DFT results

1. TaSbO5 (I4mm, no. 107): WC volume 18.8 Å³/atom
2. PbSi7C4Ge4 (P3m1, no. 156): PET-OMat-S (machine-learned potential) volume 15.9 Å³/atom
3. ordered Ge0.25Si0.75 (Pmn2_1, no. 31): PBEsol volume 20.6 Å³/atom
4. HfSnO4 (R-3m): PBEsol volume 10.8 Å³/atom
5. SnSi2O6 (C222, no. 21), ε_[010] = -1.2%, uniaxial: PBEsol volume 16.2 Å³/atom
6. HfZr3S8 (Pmmm): PBEsol volume 19.7 Å³/atom
7. InN (F-43m, no. 216): r2SCAN+D3(BJ) volume 15.5 Å³/atom [experiment: InN (P63mc): volume 15.39 Å³/atom (diffraction)]
8. ordered Ba0.5Ca0.5TiO3 (Amm2, no. 38): PBE volume 12.7 Å³/atom